Calculated properties

Compound; Symmetry; System; Theory; Remark; Result; lab value
manganese selenophosphate; C2/m; freestanding sheet, 1L nanosheet; DFT (LDA); -; "density of states within about 0.2 eV of the Fermi level 0.348 states/eV per atom; spin polarisation near the Fermi level 40.14 %; largest spin moment on one atom 4.464 μB"; -
BaCaRe2H18; P-3m1; -; DFT-PBE; -; "density 4.557 g/cm³; mean distance to the nearest neighbour 1.784 Å; lattice constant a 5.070 Å; lattice constant c 9.298 Å; mean distance from Ca to its 18 nearest neighbours 2.644 Å; mean distance from Ba to its 18 nearest neighbours 2.831 Å"; -
iron monoselenide; P4/nmm; freestanding sheet, 1L nanosheet; revPBE; doubtful; work function 4.1 eV; FeSe (P4/nmm): work function = 5.05 eV (on the (001) face, by laser photoemission, on a cleaved crystal)
Li4MnFe3As4O16; Pm; -; DFT-PBE; not the ground state; "mean distance from Mn to its 6 nearest neighbours 2.212 Å; mean distance from Fe to its 6 nearest neighbours 2.174 Å"; -
ScGaAlN3; P3m1; neutral Al vacancy (site 2 of 2), 36-atom cell; DFT-PBE; doubtful: a reported test of magnetic order or of stability may not show what is said of it; "mean outward shift of the defect site's first shell of neighbours 1.307 Å; largest shift of a host atom 1.637 Å"; -
CSi7; P-4m2; Si_C^{0}, 32-site supercell, μ_C at the C-rich limit; DFT-PBE; doubtful: it includes the strain energy of another functional's geometry; formation energy -1.5 eV; -
InGaAl2O6; Cm; Vac_Al^{0} (6-fold site), supercell size: 30 atoms; HSE06@PBE; -; "computed widest gap near the Fermi level 2.510 eV; computed gap between filled and empty levels 0.984 eV; net spin moment of the cell 3 μB; largest spin moment on one atom 0.385 μB"; -
WSiGe; Cmmm; (010) surface, 8.0 Å film; DFT (r2SCAN); doubtful: it includes the strain energy of another functional's geometry; surface energy 1.9 J/m2; -
Heusler LiAg2Sn; Fm-3m; Sn_Ag^{0}, 32-atom host supercell, chemical potentials taken from the elemental phases; MACE-MPA-0 (machine-learned potential); -; formation energy 0.8 eV; -
yttrium oxytelluride; I4/mmm; (100) facet, film thickness 3.9 Å; DFT-PBEsol; -; surface energy 1.0 J/m2; -
Nb3TiO8; Cmmm; -; DFT (r2SCAN); -; volume 11 Å³/atom; -
zirconium(IV) telluride; P-3m1; freestanding sheet, 2 layers thick; rSCAN; -; density of states within about 0.2 eV of the Fermi level 0.268 states/eV per atom; -
rock-salt ScN; Fm-3m; (001) surface, 18.0 Å film; DFT-PBE; -; work function 3.6 eV; -
perovskite KMgF3; Pm-3m; Rb substituting for K, 1 in 7; DFT (r2SCAN); -; "lattice constant a 3.983 Å; mean distance from the doped site to its 12 nearest neighbours 2.843 Å; change in volume per atom 0.897 %"; -
Sn2PtS4Se2; P3m1; Bi_Se (next to 3 Pt), substitution level 1/8; PBE+D3(BJ); -; "lattice constant a 3.727 Å; lattice constant c 16.38 Å; mean distance from the doped site to its 3 nearest neighbours 2.753 Å; change in volume per atom 0.754 %"; -
ordered Ga0.375Al0.625As; P3m1; Zn_Ga (site 2 of 3), substitution level 1/9; DFT-PBE; -; substitution energy 0.8 eV; -
GST225; P-1; -; DFT-PBEsol; -; "lattice constant a 5.993 Å; lattice constant b 7.276 Å; lattice constant c 7.340 Å; density 6.400 g/cm³; mean distance to the nearest neighbour 2.874 Å; shortest distance between two atoms 2.834 Å"; Ge2Sb2Te5 (trigonal, P-3m1): density = 6.35 g/cm³ (single crystal, X-ray density)
GeSi13; R3m; neutral Ge-on-Si antisite (site 7 of 13), 42-atom cell; DFT-PBE; -; "mean outward shift of the defect site's first shell of neighbours 0.040 Å; largest shift of a host atom 0.043 Å"; -
titanium monosilicide; Cmmm; (010) facet, film thickness 8.4 Å; DFT-PBE; -; surface energy 1.2 J/m2; -
MgSn3O4; I4mm; -; PBE+D3(BJ); -; volume 17 Å³/atom; -
InGaAlSb3; Imm2; -; DFT-PBEsol; -; volume 31 Å³/atom; -
ordered Sn0.5Ge0.5O2; -; thin film exposing the (010) face, slab thickness of about 7 Å, indexed in the ordered cell, O atoms nearest the surface replaced with Se; DFT-PBEsol; -; computed band gap 0.0 eV; -
Hf3Ni2Si3; Cmcm; Ge substituting for Si (next to 2 Ni), 8.33% Ge; DFT-PBEsol; -; "lattice constant a 3.812 Å; lattice constant b 9.775 Å; lattice constant c 12.82 Å; mean distance from the doped site to its 2 nearest neighbours 2.443 Å; change in volume per atom 0.374 %"; -
SnSiGe2; R3m; Sb substituting for Si (site 2 of 2), 1 in 8; DFT (LDA); -; density of states within about 0.4 eV of the Fermi level 0.132 states/eV per atom; -
PbGe; P3m1; Bi substituting for Pb (site 1 of 3), 1 in 12; DFT-PBE; doubtful: it includes the strain energy of another functional's geometry; substitution energy 0.3 eV; -
α-dibismuth triselenide; -; freestanding sheet, 3 layers thick; optB88-vdW; -; ionization energy 5.7 eV; -
cesium dichloroiodate; R-3m; (11-20) facet, film thickness 12.0 Å; DFT (LDA); -; "mean distance to the nearest neighbour 2.762 Å; distance between the film's outermost nuclei 9.250 Å; shortest distance between two atoms 2.527 Å"; -
Si2CGe; P3m1; (11-20) facet, film thickness 6.8 Å; DFT-PBEsol; -; "mean distance to the nearest neighbour 1.990 Å; distance between the film's outermost nuclei 6.759 Å; shortest distance between two atoms 1.820 Å"; -
SnGe2C3; Imm2; (010) facet, d_slab = 10.0 Å, hydrogen termination; DFT (r2SCAN); -; ionization energy 4.4 eV; -
Bi2Sb4Se2Te7; Cm; freestanding sheet, 2 layers thick; PBE+D3(BJ); doubtful; electron affinity 4.5 eV; -
CSi11; Pmm2; -; AM05; -; computed band gap 0.0 eV; -
ordered Cd0.25Zn0.75O; Cm; (010) facet, film thickness 8.3 Å; DFT-PBE; -; ionization energy 5.9 eV; -